Calculated properties

With GGA-PBE, we obtain for BaAl₂TiO₆ (Imm2) a mean atomic volume of 11.1 Å^3/atom.
Calculations on Sn3GeS2Se6 (P-3m1) (+0.8% biaxial strain in the (0001) plane) with LDA yield a mean atomic volume of 23.0 Å^3/atom.
With GFN1-xTB (tight binding), we obtain for B3 aluminum phosphide a mean atomic volume of 21.5 Å^3/atom.
With GGA-PBE, we obtain for ScAlBN₃ (P3m1) a mean atomic volume of 10.4 Å^3/atom.
Calculations on Ti₂CdPb (Pmmm) (-1.5% biaxial strain in the (001) plane) with GGA-PBE yield a mean atomic volume of 19.5 Å^3/atom.
With GGA-PBE, we obtain for Heusler MgNi₂In (-0.75% biaxial strain in the (001) plane) a mean atomic volume of 14.8 Å^3/atom.
In experiments on AsI3 (R-3), the volume is 40.19 Å³/atom (diffraction). With PET-OMAD-S+D3(BJ) (machine-learned potential), we obtain for arsenic triiodide (P-31m) a mean atomic volume of 33.0 Å^3/atom.
With PBE+SOC, we obtain for SiGe (P6₃/mmc) a mean atomic volume of 18.4 Å^3/atom.